Simulation summary

formula  symmetry  case  experimental value  method  result
FeCoNi₆  Cmcm  -0.5% (010) biaxial strain  -  DFT (PBEsol)  unit cell dimension a 4.893 angstrom; cell parameter along the b axis 13.99 angstrom; cell parameter along the c axis 4.891 angstrom; theoretical density 9.263 g/cc; average nearest-neighbor distance 2.437 angstrom; minimum first-shell coordination distance d_min of Ni 2.421 angstrom
BaGe  P1̄  -  BaGe (Cmcm): volume 32.45 Å³/atom (diffraction)  DFT (PBEsol)  volume per atom 29.6 Å³ per atom
WCo3Al2  P4/mmm  -  -  MACE-MPA-0 (machine-learned potential)  bulk modulus B 230 GPa
CoNi₅  P2/m  -  -  MEAM (force field)  volume per atom 11.0 Å³ per atom
SrGaSiH  P3m1  -1.2% biaxial strain in the (10-10) plane  -  evGW0@r2SCAN  calculated band gap 1.01 eV
YIn₃C₃  P6₃/mmc  -  -  HSE06 hybrid DFT  calculated minimum direct band gap 1.095 eV; hole eff. mass (directional harmonic avg.) 0.227 m_e
Ta₂Nb₃Au  Cmmm  -  -  HSE06 hybrid DFT  calculated band gap 0.00 eV
SmAsSe  P4/nmm  -1.2% (001) biaxial strain  -  DFT (PBEsol)  volume per atom 22.1 Å³ per atom
RbPrO₂  R3̄m  -  -  DFT (PBEsol)  D(E) averaged from about 0.2 eV below to about 0.2 eV above E_F 1.456 states/eV per atom; mean carrier speed at the Fermi energy 0.622 10⁵ m/s; spin polarisation near the Fermi level 100 %; maximum spin magnetic moment on a single atom 1.872 μB
monoclinic benzene (C₆H₆)  -  -  -  r2SCAN+D3(BJ)  conduction-band effective mass 1.42 m_e
ScInAl₂O₆  Cm  -  -  DFT (PBEsol)  volume per atom 10.6 Å³ per atom
C10H20MgO12  P-1  at 1.5 GPa  -  HSE06+D3(BJ)  conduction-band effective mass 1.88 m_e
CoNiSn  P6̄2m  -  -  DFT (PBEsol)  D(E) averaged from about 0.2 eV below to about 0.2 eV above E_F 1.064 states/eV per atom
In  Im3̄m  -  In (I4/mmm): Young's modulus 10.7 GPa (298 K); In (tetragonal, I4/mmm): shear modulus 3.8 GPa  vdW-DF2  D(E) averaged from about 0.2 eV below to about 0.2 eV above E_F 0.581 states/eV per atom; mean carrier speed at the Fermi energy 10.80 10⁵ m/s; G_VRH 1.93 GPa; isotropic Young's modulus in the Voigt–Reuss–Hill (VRH) scheme 5.57 GPa; elastic stiffness coefficient c11 18.99 GPa; elastic stiffness coefficient c12 16.04 GPa
BaSr2Cd3O6  C2  -  -  HSE06 hybrid DFT  conduction-band effective mass 0.38 m_e
LaLuCu₂O₄  P3̄m1  -  -  HSE06 hybrid DFT  calculated minimum direct band gap 4.060 eV; G_VRH 32.14 GPa; isotropic Young's modulus in the Voigt–Reuss–Hill (VRH) scheme 88.28 GPa; elastic stiffness coefficient c11 170.6 GPa; elastic stiffness coefficient c12 67.26 GPa; elastic stiffness coefficient c13 85.54 GPa